Calculated properties

Task: estimate the DFT (LDA) result for ordered TiSi₀.₂₅Ge₀.₇₅Te in I4̄2m (remark: doubtful: it includes the strain energy of another functional's geometry).
Answer: formation energy per atom -0.67 eV per atom

Q: What does DFT-r2SCAN give for VTaP2 in Imm2?
A: The formation energy per atom is -0.93 eV per atom.

Task: estimate the DFT-r2SCAN result for TaRu₂Sb in P4/mmm.
Answer: formation energy per atom -0.09 eV per atom

Q: What does DFT-HSE06 give for Zr2HfNbSe8 in C2/m (remark: doubtful: it includes the strain energy of another functional's geometry)?
A: The formation energy per atom is -1.34 eV per atom.

Q: What does DFT-PBEsol give for Li₂TlGaTe₄ in I4̄?
A: The formation energy per atom is -0.49 eV per atom.

Task: estimate the DFT-PBEsol result for LiCuInAlTe₄ in I4̄.
Answer: formation energy per atom -0.43 eV per atom

Q: What does SevenNet-0 (machine-learned potential) give for MoCo₃ in Pmmn?
A: The formation energy per atom is -0.13 eV per atom.
In experiments on MoCo3 (P63/mmc), the formation enthalpy is -21.2 kJ/mol (298 K, solid-electrolyte emf data).

Q: What does SevenNet-0 (machine-learned potential) give for YMnCo₄ in F4̄3m?
A: The formation energy per atom is -0.06 eV per atom.